compound & space group & system & method & result & measured \\
\hline
Sc$_2$Se$_3$ & - & two-dimensional structure, parallel bilayer, Se-on-Se stacking & mTASK & valence band maximum below the vacuum level 6.9 eV & - \\
MgSiO3 post-perovskite & Cmcm & - & PBEsol & volume 8 Å³ per atom & MgSiO3 (Pbca): volume 10.42 Å³/atom (diffraction) \\
Nb$_2$PB & P6$_3$/mmc & - & PBEsol & E$_{form}$ -0.9 eV per atom & - \\
PtZnO$_2$ & R-3m & - & PBEsol & DOS near E$_F$ (about ±0.4 eV) 0.617 states/eV per atom & - \\
In$_2$SbAs & Cm & - & r²SCAN & volume 32 Å³ per atom & - \\
CaYPd$_4$Si$_2$P$_2$ & Pmn2$_1$ & m/n superlattice, m = 2, n = 2 & r²SCAN & DOS near E$_F$ (about ±0.4 eV) 0.389 states/eV per atom & - \\
Co$_2$Cu$_3$Pd$_3$ & Pmmm & m/n superlattice, m = 1, n = 1 & r²SCAN & volumetric mass density 10.05 g/cm³; average distance from each atom to its closest neighbor 2.567 angstrom; cell length a 3.504 angstrom; length of lattice vector b 3.830 angstrom; c-axis lattice parameter 7.727 angstrom; mean bond length at the Cu site for 12-fold coordination 2.630 angstrom & - \\
Pd$_4$CoNi & P4/nmm & - & PET-OMat-S (machine-learned potential) & C$_{44}$ 94.12 GPa; highest phonon frequency at q = 0 for the cell used in the calculation 233.2 cm-1; Poisson's ratio (Voigt–Reuss–Hill average) 0.325; aggregate compressional wave velocity V$_P$ 4.786 km/s; polycrystalline shear wave velocity 2.437 km/s; Debye temperature Θ$_D$ from the average sound velocity 337.8 K & - \\
AuB$_2$ & P6/mmm & - & TM & volume 11 Å³ per atom & volume 10.02 Å³/atom (diffraction) \\
InNbO4 & Cmcm & - & r²SCAN & directionally averaged hole effective mass (harmonic mean) 1.381 m0 & - \\
Ir3Rh3Sn2 & R-3m & 2 + 2 superlattice & PBEsol & DOS near E$_F$ (about ±0.4 eV) 1.033 states/eV per atom & - \\
CrFeSiGe & P4/nmm & 1 + 1 superlattice & PBEsol & E$_{form}$ -0.1 eV per atom & - \\